Simulation summary

When the (0001) face of C40 TaSi₂ (13.1 Å thick film) is calculated with GGA-PBEsol, the density of states within about 0.2 eV of the Fermi level is 0.638 states/eV per atom. We ran GGA-PBEsol on ordered In₀.₇₅Ga₀.₂₅P₀.₂₅As₀.₅Sb₀.₂₅ (#6) and found that its volume is 27.5 Å³ per atom. We ran GGA-PBEsol on CaRuO₃ (#62) and found that its net magnetic moment is 0.23 μB per atom. We ran r²SCAN on the (100) surface of Sr2FeO3Cl (P4/nmm) (9.7 Å film) (remark: not the ground state) and found that its density of states within about 0.2 eV of the Fermi level is 0.119 states/eV per atom and its spin polarisation near the Fermi level is -58.77 %. We ran GGA-PBEsol on aluminum incorporated on the germanium sublattice (Al_Ge) in GeSi₂N₄ (#9) (1-in-4 replacement) (remark: doubtful) and found that its net spin moment of the cell is 0.998 μB. When a neutral oxygen monovacancy (V_O) (site 2 of 2) in ordered Ga₀.₅Al₁.₅O₃ (#146) (40-atom simulation cell, with respect to the elemental phases) is calculated with PBE+D3 (remark: doubtful: it includes the strain energy of another functional's geometry), the formation energy is 6.62 eV. When the (0 1 0) face of ScCoSi (#62) (4.0 Å thick film) is calculated with GGA-PBEsol, the surface energy is 2.13 J/m². When GaAl2N3 (Cmc21) is calculated with r²SCAN, the formation energy is -1.30 eV per atom. We ran vdW-DF-cx on TiO₂ (#154) and found that its calculated smallest direct gap is 3.480 eV. Experiment gives TiO2 (anatase, I41/amd) a smallest direct gap of 3.98 eV (experiment quoted from earlier work). We ran GGA-PBEsol on TaMoCN (P-6m2) and found that its density of states within about 0.2 eV of the Fermi level is 0.481 states/eV per atom and its mean Fermi velocity is 4.980 10⁵ m/s. We ran GGA-PBE on the (0 1 0) face of TaNbO₅ (#11) (5.8 Å thick film) and found that its surface energy is 0.61 J/m². When a sheet of Ge10SiCP12 is calculated with PW91 (remark: doubtful: it includes the strain energy of another functional's geometry), the formation energy is 0.05 eV per atom. When TaPbPCl (#156) is calculated with PBE+D3(BJ) (remark: doubtful), the mean Fermi velocity is 5.051 10⁵ m/s. We ran GGA-PBE on the (010) surface of InGaAlAs3 (Imm2) (8.3 Å film) and found that its surface energy is 0.55 J/m². We ran PBE+D3(BJ) on ordered W₀.₇₅Mo₀.₂₅S₀.₂₅Se₁.₇₅ (#156) and found that its lattice constant a is 3.260 Å and its lattice constant c is 25.36 Å. When Sc2GaAlO6 (R3) is calculated with PBE0, the calculated widest gap near the Fermi level is 6.898 eV and the calculated gap between filled and empty levels is 6.898 eV.